Calculated properties

osbornite (titanium nitride), temperature: 1600; PET-MAD, by classical dynamics at 300 K; linear expansion coefficient α at 300 K from uMLIP molecular dynamics 9.4 ppm/°C
Ba₃H₅I (R3m, rhombohedral); HSE06; computed smallest direct band-gap energy Eg,dir 3.02 eV
AlPoSi (R3̄m, rhombohedral); HSE06; computed smallest direct band-gap energy Eg,dir 1.43 eV; computed Eg^SOC 1.09 eV
Mg₄Mo₂O₉ (magnesium molybdenum oxide) (P3̄c1, trigonal), spin-unpolarized; r2SCAN+U; cell volume per atom 10.5 Å3/atom
Ti-Zn-In compound Ti₂ZnIn (P4/mmm, tetragonal); PBEsol; computed band gap Eg 0.00 eV
Ta-Nb-W compound Ta₂Nb₅W₅ (C2/m, monoclinic), (001) surface; RPBE; DFT (RPBE) adsorption energy for H* -0.90 eV
CaMg₂As₂ (calcium magnesium arsenide) (P3̄m1, trigonal); DD-r2SCANH with spin-orbit coupling; computed band gap Eg 2.18 eV
SrRhPtSn2 (P4/nmm), (111) surface; r2SCAN; surface energy γ 1.07 J m-2
LuTiSb (lutetium titanium antimonide) (I4/mmm, tetragonal); r2SCAN; total magnetic moment per atom 0.00 μB/atom
β-Mg3As2 (P-3m1); HSE06; E_form -0.72 eV atom⁻¹ [experiment: Mg3As2 (phase not stated): formation enthalpy -0.77 eV/atom (298 K)]
Sc-Ni-Zn compound ScNiZn (Cmcm, orthorhombic); r2SCAN; mean E_vac for a set of vacancies 1.60 eV
wurtzite boron phosphide; r2SCAN; cell volume per atom 11.7 Å3/atom [experiment: BP (F-43m): volume 11.68 Å³/atom (diffraction)]
Sc-Hf-Sn compound ScHf₂Sn (Cmcm, orthorhombic); r2SCAN+rVV10; crystal density 10.02 g cm⁻³; ΔE vs. competing phases 126 meV per atom; cohesion energy 5.59 eV atom⁻¹; electronic density of states at the Fermi level N(EF) 0.66 per eV per atom
AgCuHgSe₄Si (Pc, monoclinic); r2SCAN+rVV10; crystal density 6.27 g cm⁻³; ΔE vs. competing phases 12 meV per atom; cohesion energy 3.28 eV atom⁻¹
Pb₈HfTi₇O₂₄ (lead hafnium titanium oxide) (Pm3̄m, cubic); HSE06; crystal density 8.60 g cm⁻³; ΔE vs. competing phases 54 meV per atom
NbOsSi (niobium osmium silicide) (Pnma, orthorhombic), (013) surface; r2SCAN; vacuum work function 4.50 eV
LiSc₃O₄ (lithium scandium oxide) (I4/mmm, tetragonal); r2SCAN+rVV10; E_form -3.26 eV atom⁻¹
SrNi2(AsO4)2 (R-3), (0001) surface; r2SCAN+U; surface energy γ 0.50 J m-2
As₂₆Ga₂₇N (P1, triclinic), (101̄) surface; r2SCAN; surface energy γ 0.70 J m-2
Ta-W compound TaW₇ (Im3̄m, cubic); r2SCAN; crystal density 18.94 g cm⁻³; ΔE vs. competing phases 2 meV per atom; cohesion energy 8.02 eV atom⁻¹; electronic density of states at the Fermi level N(EF) 0.36 per eV per atom
La-Sn compound LaSn₂ (Cmcm, orthorhombic); r2SCAN+rVV10; E_form -0.73 eV atom⁻¹
Ti₅Si₄ (titanium silicide) (P4₁2₁2, tetragonal); r2SCAN; formation energy E_f of the most favorable swap defect between two different elements 3.69 eV
Hf3BN2 (Immm); LDA; cell volume per atom 11.8 Å3/atom
Rh₂Sb (rhodium antimonide) (Pnma, orthorhombic); r2SCAN; formation energy E_f of the most favorable swap defect between two different elements 3.25 eV
La5SbTe4 (I4/mmm), (110) surface; r2SCAN+rVV10; vacuum work function 2.97 eV
Nd-Pd-Ga compound NdPdGa₃ (I4̄m2, tetragonal), (103) surface; RPBE; DFT (RPBE) adsorption energy for C* 3.005 eV; *CH₃ adsorption energy ΔE from RPBE 0.69 eV; C adsorption energy minus CH₃ adsorption energy (RPBE) 2.32 eV
bismuth tantalate (BiTaO₄) (Pbcn, orthorhombic), (110) surface; r2SCAN+rVV10; electron affinity (semilocal DFT) 2.68 eV; ionization potential (semilocal DFT) 5.98 eV
dolomite-type B₂O₆SnSr, start: r²SCAN; G0W0@r2SCAN; minimum direct G0W0 band gap (r2SCAN starting point) 7.45 eV; lowest direct bandgap relative to the fundamental bandgap (one-shot GW from r2SCAN) 0.53 eV
BiAl₇C₃₂N₁₆H₃₂Br₂₄ (C2, monoclinic); HSE06; computed Eg^SOC 2.78 eV
BiI₁₀O₃₀Rb₄Y (C2, monoclinic); r2SCANh; E_form -0.85 eV atom⁻¹
strontium monosilicide (SrSi) (Immm, orthorhombic); r2SCAN+rVV10; compression modulus 46 GPa
Na₂ZnSnO₄ (sodium zinc tin oxide) (Pc, monoclinic), (010) surface; r2SCAN+rVV10; ionisation energy 5.78 eV